Computed values

We ran vdW-DF-cx on KBa2O6I [R-3] (+1.6% uniaxial strain along [11-20]) and found that its electron effective mass is 0.57 electron masses.
We ran MACE-MPA-0 (machine-learned potential) on uranium arsenide [P6<sub>3</sub>/mmc, no. 194] (started as wurtzite) and found that its formation energy is -0.26 eV per atom. When UAs (Fm-3m) is measured, the formation enthalpy is -234.3 kJ/mol (298.15 K, National Bureau of Standards selected thermochemical value).